{"formula": "trigonal Sn₄PtS₈Se₂", "sg": "No. 156", "case": "substitutional As on the Se site (As_Se) (next to 3 Pt), 1/6 substitution", "xc": "PBEsol", "calculated HOMO-LUMO gap [eV]": 0.000}
{"formula": "BaNi4O8", "sg": "R-3m", "case": "W substituting for Ni (site 1 of 2), 6.25% W", "xc": "r2SCAN", "net magnetic moment of the simulation cell (spin only) [μB]": 10, "largest atomic spin magnetic moment [μB]": 1.006}
{"formula": "rhombohedral intermetallic BaAu₂In", "sg": "No. 166", "case": "substitutional Sr on the Ba site (Sr_Ba), 1/8 substitution", "xc": "PBEsol", "density of states within about 0.4 eV of the Fermi energy [states/eV per atom]": 0.526}
{"formula": "Ti2Nb2C3", "sg": "P-1", "case": "neutral Ti-on-Nb antisite, 28-atom cell", "xc": "SOGGA11", "density of states within about 0.4 eV of the Fermi energy [states/eV per atom]": 0.407}
{"formula": "orthorhombic Mg₂Cd₃S₄Se", "sg": "No. 44", "xc": "HSE03", "calculated minimum vertical band gap [eV]": 2.423}
{"formula": "scandium orthoaluminate", "case": "(010)-cut slab, ≈8-Å-thick layer with the outermost Sc substituted by Y, indices in the ordered crystal's lattice basis", "xc": "HSE06", "EA [eV]": 1.27}
{"formula": "tetragonal intermetallic Ti₃MoGa₂", "sg": "No. 123", "case": "(110) slab, d_slab = 9.0 Å", "xc": "SevenNet-0 (machine-learned potential)", "surface energy per unit area [J m-2]": 1.54}
{"formula": "triclinic Ga₂Al₂S₂TeSe₃", "sg": "No. 1", "xc": "PET-OMAD-S (machine-learned potential)", "polycrystalline shear wave velocity [km s⁻¹]": 2.227, "elastic Debye temperature θ_D [K]": 251.9}
{"formula": "orthorhombic Nb₅Ge₂Sb", "sg": "No. 69", "case": "substitutional Cd on the Sb site (Cd_Sb), 1/4 substitution", "xc": "TM", "remark": "doubtful: it includes the strain energy of another functional's geometry", "substitutional energy [eV]": 1.56}
{"formula": "4H-stannic sulfide", "xc": "evGW0@PBEsol", "calculated maximum bandgap in the neighbourhood of the Fermi energy [eV]": 2.114, "calculated HOMO-LUMO gap [eV]": 2.114, "experiment": "band gap = 2.22 eV (4-layer polytype, optical absorption)"}
{"formula": "orthorhombic yttrium palladium germanide (YPdGe₂)", "sg": "No. 63", "xc": "r2SCAN", "lattice parameter a [Å]": 4.027, "lattice constant b [Å]": 18.05, "unit cell dimension c [Å]": 4.264, "crystal density [g cm⁻³]": 7.297, "average nearest-neighbour interatomic distance [Å]": 2.635, "closest atom–atom distance [Å]": 2.415}
{"formula": "Hf3TaFe4", "sg": "P4/mmm", "case": "(110) surface, 8.7 Å film", "xc": "PBEsol", "surface energy per unit area [J m-2]": 2.42}
{"formula": "tetragonal intermetallic Y₂AgZn₃Ga₄", "sg": "No. 115", "case": "substitutional In on the Zn site (In_Zn) (4-fold site), 1/12 substitution", "xc": "r2SCAN", "density of states within about 0.4 eV of the Fermi energy [states/eV per atom]": 0.307}
{"formula": "monoclinic Ga₄NP₂As", "sg": "No. 8", "case": "substitutional Te on the P site (Te_P) (site 2 of 4), 1/12 substitution", "xc": "PBEsol", "substitutional energy [eV]": 1.38}
{"formula": "monoclinic InGaAl₂P₂SbAs", "sg": "No. 8", "xc": "PET-OMat-S+D3(BJ) (machine-learned potential)", "average volume per atom [Å^3/atom]": 24.1}
{"formula": "tetragonal Hg₅S₂Se₂Te", "sg": "No. 119", "case": "(100) slab, d_slab = 8.7 Å", "xc": "r2SCAN", "surface energy per unit area [J m-2]": 0.17}